* monoclinic Y2Ti4O11 (C2/c, monoclinic): r2SCAN mean atomic volume 11.7 Å3/atom
* La2(CN2)3 (C2/m): r2SCAN mean atomic volume 15.0 Å3/atom
* orthorhombic Nd3ReO7 (Cmcm, orthorhombic): r2SCAN mean atomic volume 14.0 Å3/atom; vs experiment: volume 13.95 Å³/atom (diffraction)
* CdBeTe2 (Pna21): r2SCAN+rVV10 mean atomic volume 27.8 Å3/atom
* monoclinic SrTi2O5 (C2, monoclinic): r2SCAN mean atomic volume 12.2 Å3/atom; vs experiment: SrTi2O5 (Cmm2): volume 24.65 Å³/atom (diffraction)
* monoclinic NaMnSi2O6 (C2/c, monoclinic): r2SCAN+U mean atomic volume 10.6 Å3/atom; vs experiment: volume 10.60 Å³/atom (diffraction)
* monoclinic K2MnF5·H2O (P21/m, monoclinic): r2SCAN+U mean atomic volume 13.3 Å3/atom; vs experiment: volume 13.51 Å³/atom (diffraction)
* cubic antiperovskite Ca3AsN: r2SCAN mean atomic volume 21.3 Å3/atom; vs experiment: Ca3AsN (Pnma): volume 21.54 Å³/atom (diffraction)
* monoclinic ZrTe3 (P21/m, monoclinic): r2SCAN+rVV10 mean atomic volume 29.5 Å3/atom; vs experiment: volume 28.95 Å³/atom (293 K, diffraction)
* monoclinic Sr3Y2UP6 (C2/m, monoclinic): r2SCAN+rVV10 mean atomic volume 25.2 Å3/atom
* orthorhombic TeO3 (Pnna, orthorhombic): r2SCAN mean atomic volume 12.9 Å3/atom; vs experiment: TeO3 (R-3c): volume 11.27 Å³/atom (diffraction)
* monoclinic Cu2ZnSiTeS3 (Cm, monoclinic): r2SCAN mean atomic volume 19.8 Å3/atom
* orthorhombic BaVS3 (Cmc21, orthorhombic): r2SCAN mean atomic volume 23.3 Å3/atom; vs experiment: volume 21.73 Å³/atom (diffraction)
* tetragonal BeCdSn2P4 (I-4, tetragonal): r2SCAN mean atomic volume 22.6 Å3/atom
* triclinic Al2Si4O10(O2) (P-1, triclinic): r2SCAN+rVV10 mean atomic volume 11.9 Å3/atom
* triclinic K4PdP2S8 (P-1, triclinic): r2SCAN+rVV10 mean atomic volume 25.3 Å3/atom